DFT results

MACE-MPA-0 (machine-learned potential) run on Ga2PN [Ima2], C2 order finished: volume per atom = 16 Å3/atom
PBE+D3 run on arsenic(V) fluoride [I4/m], -1.6% biaxial strain in the (001) plane (remark: doubtful: it relaxed to a cell whose proportions differ from the given one's by over 8%) finished: volume per atom = 12 Å3/atom; vs lab value: unstrained AsF5 (P63/mmc): volume 15.42 Å³/atom (diffraction)
r2SCAN meta-GGA run on AlSc3N4 [P4/mmm] finished: volume per atom = 11 Å3/atom
SevenNet-0 (machine-learned potential) run on K3NbO8 [I-42m] finished: volume per atom = 16 Å3/atom
r2SCAN meta-GGA run on InCs2SbBr6 [Fm-3m] finished: volume per atom = 40 Å3/atom
rigid-ion Morse (force field) run on Zn5MgO6 [Cm], -1.2% uniaxial strain along [100] finished: volume per atom = 12 Å3/atom
PET-OMat-S (machine-learned potential) run on AuLuGe [P63mc], +1.5% uniaxial strain along [11-20] finished: volume per atom = 20 Å3/atom; vs lab value: unstrained AuLuGe (P63mc): volume 19.68 Å³/atom (diffraction)
r2SCAN meta-GGA run on pre-perovskite lead(II) titanate [I4/m], +2.4% biaxial strain in the (001) plane finished: volume per atom = 15 Å3/atom; vs lab value: unstrained PbTiO3 (I4/m): volume 14.65 Å³/atom (293 K, diffraction)
revTPSS run on PbSb2O6-type strontium metaantimonate [P-31m] finished: volume per atom = 15 Å3/atom; vs lab value: volume 14.35 Å³/atom (294 K, diffraction)
r2SCAN meta-GGA run on zirconium orthogermanate [I-4m2] finished: volume per atom = 12 Å3/atom; vs lab value: ZrGeO4 (I41/a): volume 10.41 Å³/atom (diffraction)
PET-OMat-S (machine-learned potential) run on TaVSi4 [C222] finished: volume per atom = 14 Å3/atom
AM05 run on ZnPbTe2 [I4/mcm] finished: volume per atom = 28 Å3/atom
DFT-LDA run on ZrSi3C2Ge2 [P3m1] finished: volume per atom = 15 Å3/atom
DFT-LDA run on nickel trialuminide [R-3m] finished: volume per atom = 14 Å3/atom
r2SCAN meta-GGA run on InSc3YN5 [Imm2], at 10 GPa finished: volume per atom = 12 Å3/atom
MACE-MPA-0 (machine-learned potential) run on rock-salt germanium(II) sulfide finished: volume per atom = 20 Å3/atom; vs lab value: GeS (Pnma): volume 20.48 Å³/atom (diffraction)
PBE+D2 run on zirconium chloride [P2/c], at 6 GPa finished: volume per atom = 23 Å3/atom; vs lab value: ZrCl4 (P2/c) at ambient pressure: volume 27.82 Å³/atom (diffraction)
DFT (PBEsol) run on hcp copper finished: volume per atom = 11 Å3/atom; vs lab value: Cu (Fm-3m): volume 11.81 Å³/atom (diffraction)
PET-OMAD-S+D3(BJ) (machine-learned potential) run on Mg2CaSb2 [P-3m1], -0.75% biaxial strain in the (0001) plane finished: volume per atom = 26 Å3/atom; vs lab value: unstrained Mg2CaSb2 (P-3m1): volume 28.51 Å³/atom (diffraction)
Stillinger-Weber (force field) run on Hg3CdSe2Te2 [Pm], -2.4% biaxial strain in the (001) plane finished: volume per atom = 30 Å3/atom
DFT-LDA run on ZnAg3 [Pm-3m] finished: volume per atom = 15 Å3/atom
MACE-MPA-0 (machine-learned potential) run on Cu3AgPt [R3m] finished: volume per atom = 14 Å3/atom
rev-vdW-DF2 run on AlB3N4 [Imm2] finished: volume per atom = 10 Å3/atom
PET-OMat-S (machine-learned potential) run on Sn2Si4CGe5 [P3m1] finished: volume per atom = 22 Å3/atom
DFT (PBEsol) run on Zn2Mg3O5 [R-3m], -3% uniaxial strain along [0001] finished: volume per atom = 9 Å3/atom
RPBE run on SiWO4 [Cmmm] finished: volume per atom = 10 Å3/atom
DFT (PBE) run on GaAl5PAs5 [P3m1], -1.5% biaxial strain in the (0001) plane finished: volume per atom = 18 Å3/atom
DFT (PBE) run on AlCsBrF2 [Imm2] finished: volume per atom = 31 Å3/atom
PET-MAD-S 1.6 (machine-learned potential) run on Al3As2Sb [P3m1], +1.5% uniaxial strain along [0001] finished: volume per atom = 25 Å3/atom
PET-OMAD-S (machine-learned potential) run on TiWO5 [I4mm], at 12 GPa finished: volume per atom = 16 Å3/atom
r2SCAN meta-GGA run on CuInO [P-42m] finished: volume per atom = 17 Å3/atom
DFT-LDA run on hcp elemental ruthenium [P63/mmc] finished: volume per atom = 13 Å3/atom; vs lab value: volume 13.57 Å³/atom (diffraction)